compound & symmetry & case & method & result & experiment \\
\hline
Sn2GeSiO8 & Pm & +0.5% biaxial strain in the (001) plane & PBE+D3(BJ) & mean electron mass 0.20 m_e & - \\
bcc Na & - & - & DFT (LDA) & density of states within about 0.2 eV of the Fermi level 0.439 states/eV per atom; mean Fermi velocity 10.80 10⁵ m/s & - \\
Th₃Al₂ & No. 127 & - & DFT (r2SCAN) & energy of formation -0.26 eV/atom & - \\
Zn6STe5 & Cm & - & PET-OMat-S (machine-learned potential) & volume 27.9 Å³/atom & - \\
AgBSi & No. 194 & at 5 GPa & DFT (LDA) & density of states within about 0.2 eV of the Fermi level 0.147 states/eV per atom & - \\
WMn₂Sn & No. 225 & +1.2% biaxial strain in the (001) plane & PET-MAD-S 1.6 (machine-learned potential) & volume 14.0 Å³/atom & unstrained WMn2Sn (Fm-3m): volume 15.75 Å³/atom (diffraction) \\
La₂NiAl₈ & No. 123 & - & SevenNet-0 (machine-learned potential) & volume 20.2 Å³/atom & - \\
ordered Ga₀.₅In₀.₅N & No. 12 & - & SevenNet-0 (machine-learned potential) & energy of formation 0.13 eV/atom & - \\
TaNbC & P3m1 & - & PET-OMAD-S (machine-learned potential) & elastic constant C44 65.85 GPa; Poisson's ratio (Hill average) 0.314; longitudinal speed of sound in a polycrystal 5.337 km/s; transverse speed of sound in a polycrystal 2.779 km/s; elastic Debye temperature 386.8 K & - \\
AlTaO₄ & No. 88 & - & DFT (PBE) & calculated band gap 3.57 eV & - \\
Zr2TiTaSi8 & P2 & - & MACE-MPA-0 (machine-learned potential) & bulk modulus 163 GPa & - \\
ordered LiCl₀.₂Br₀.₈ & No. 139 & - & PBEsol+D3 & bulk modulus 32 GPa & - \\
SnPtS₄ & No. 10 & at 1 GPa & HSE06@PBE & calculated smallest direct gap 1.433 eV & - \\
InAuPdSn & No. 216 & - & DFT (r2SCAN) & volume 20.1 Å³/atom & - \\
ordered Sc₀.₅In₀.₂₅Al₀.₂₅N & No. 47 & at 5 GPa & DFT (LDA) & hole mass (harmonic mean over directions) 0.415 m_e & - \\
SrTiO₃ & No. 221 & on the lattice of SrMnO3 & DFT (r2SCAN) & calculated band gap 2.50 eV & unstrained SrTiO3 (cubic perovskite, Pm-3m): band gap 3.3 eV (indirect, approximate) \\